Within r2SCAN+rVV10, ZrNbCN (space group P4/mmm) (-0.5% (001) biaxial strain) is found to have a density of states within about 0.2 eV of the Fermi level of 0.342 states/eV per atom and a mean Fermi velocity of 8.298 10⁵ m/s. Within DFT (PBE), corundum-type In$_2$O$_3$ (+1% (10$\bar{1}$0) biaxial strain) is found to have a calculated band gap of 0.9 eV. Measurements on unstrained In2O3 (corundum type, R-3c) find a band gap of 3.0 eV (approximate). arsenolamprite (As) was studied in PBEsol+D3(BJ), where its volume equals 20 Å³/atom. As measured, it has a volume of 22.43 Å³/atom (diffraction). ordered Mg$_{0.5}$Cd$_{0.5}$Se (space group R$\bar{3}$m) was studied in vdW-DF-cx, where its volume equals 22 Å³/atom. rock-salt YS was studied in DFT (PBE), where its density equals 4.754 g/cm³, its mean distance to the nearest neighbour equals 2.764 Å, its lattice constant a equals 5.529 Å and its mean distance from the Y site to its 6 nearest neighbours equals 2.764 Å. In experiments on it, the density is 4.83 g/cm³ and a = 5.466 Å (NaCl type). HfWC$_2$ (space group R$\bar{3}$m) (uniaxial [1$\bar{1}$00] strain of -1%) was studied in DFT (PBE), where its volume equals 11 Å³/atom. Within DFT (PBEsol), MgAl (space group P2/m) (+0.5% uniaxial strain along [001]) is found to have a lattice constant a of 5.105 Å, a lattice constant b of 2.979 Å, a lattice constant c of 7.725 Å, a density of 2.204 g/cm³, a mean distance to the nearest neighbour of 2.898 Å and a shortest distance from Mg to its first shell of neighbours of 2.923 Å. BaTi$_2$O$_5$ (space group C2/m) (-1.5% (001) biaxial strain) was studied in DFT (r2SCAN), where its electron effective mass equals 0.86 m_e. LuCu6Al6 (space group Immm) (+0.8% biaxial strain in the (001) plane) was studied in DFT (PBE), where its longest distance from Cu to its first shell of neighbours equals 2.745 Å and its strain normal to the (001) plane equals -0.429 %. Ba$_2$ScTaO$_6$ (space group P4/mmm) was studied in DFT (PBEsol) (remark: doubtful), where its electron effective mass equals 0.43 m_e. Ba$_8$As$_4$OH$_2$ (space group I4/mmm) was studied in DFT (PBEsol), where its lattice constant a equals 5.011 Å, its lattice constant c equals 35.50 Å, its density equals 5.276 g/cm³, its mean distance to the nearest neighbour equals 2.800 Å, its shortest distance from Ba to its first shell of neighbours equals 2.505 Å and its longest distance from Ba to its first shell of neighbours equals 3.960 Å. NaBiZr$_2$O$_6$ (space group P4/mmm) was studied in hybrid DFT (HSE06), where its calculated smallest direct gap equals 3.843 eV. Within DFT (r2SCAN), ordered Cd$_{0.5}$Zn$_{0.5}$Se$_{0.5}$Te$_{0.25}$S$_{0.25}$ (space group P3m1) is found to have a volume of 26 Å³/atom. Be2Pb2As3P (space group R3m) was studied in DFT (PBEsol), where its lattice constant a equals 3.957 Å, its lattice constant c equals 39.86 Å, its density equals 6.343 g/cm³ and its mean distance to the nearest neighbour equals 2.379 Å. Within GFN1-xTB (tight binding), TiO$_2$(B) (space group C2/m) (uniaxial [010] strain of +1.5%) is found to have a volume of 11 Å³/atom. As measured, unstrained TiO2 (P42/mnm) has a volume of 10.41 Å³/atom (diffraction). Within MACE-MPA-0 (machine-learned potential), Sr2AlTaO6 (space group P4/mmm) (at 8 GPa) is found to have a volume of 12 Å³/atom.